GFN1-xTB (tight binding) run on indium gallium aluminum nitride In3Ga2AlN6 (Cm) (remark: without LO-TO splitting) finished: highest zone-center phonon = 491 cm⁻¹
LDA run on NbMoO4 (C2/m), +2.4% biaxial strain in the (010) plane finished: density of states within about 0.4 eV of the Fermi level = 0.290 states/eV per atom
r2SCAN+rVV10 run on indium aluminum sulfide InAlS3 (P63/mmc) finished: electron effective mass = 0.17 electron masses
HSE06@PBE run on InGaAlP3 (P3m1), +2% biaxial strain in the (0001) plane, other dimensions held finished: calculated band gap = 1.72 eV
PBEsol run on ordered HgSe0.5S0.5 (P-4m2), fixed Cd2SeS cell finished: elastic constant C44 = 15.50 GPa, Poisson's ratio (Hill average) = 0.411, longitudinal speed of sound in a polycrystal = 3.138 km/s, transverse speed of sound in a polycrystal = 1.220 km/s, elastic Debye temperature = 138.2 K
PET-OMAD-S+D3(BJ) (machine-learned potential) run on 2H-AgInO2 (P63/mmc), biaxial ε∥ = -1%, (0001) plane (remark: without LO-TO splitting) finished: highest zone-center phonon = 661 cm⁻¹; vs lab value: unstrained AgInO2 (3-layer polytype, R-3m): highest zone-centre phonon = 614 cm⁻¹ (powder, Raman)
LAK run on HfZr3N4 (C2/m) finished: density of states within about 0.2 eV of the Fermi level = 0.310 states/eV per atom
PBE run on zirconium tantalum niobium nitride ZrTaNb2N4 (P3m1), biaxial ε∥ = +1.2%, (0001) plane finished: density of states within about 0.2 eV of the Fermi level = 0.232 states/eV per atom